K2PdC2 (P-3m1) by r2SCAN -> volume 24 Å3/atom
K2TlBrF4 (P4/mmm) by r2SCAN -> volume 19 Å3/atom
lithium calcium germanate (I-42m, #121) by PBE -> volume 11 Å3/atom [experiment: volume = 10.89 Å³/atom (diffraction)]
KCu6As3 (potassium copper arsenide) (Cm, #8) by r2SCAN -> volume 19 Å3/atom
RbK2Mg2F7 (rubidium potassium magnesium fluoride) (I4/mmm, #139) by r2SCAN -> volume 14 Å3/atom
CsCoO2 (cesium cobalt oxide) (Pna2_1, #33) by r²SCAN+U -> volume 18 Å3/atom
Ba2IInO3 (P4/nmm, #129) by r²SCAN+rVV10 -> volume 22 Å3/atom
Na2SnSe2S (Cc) by r²SCAN+rVV10 -> volume 26 Å3/atom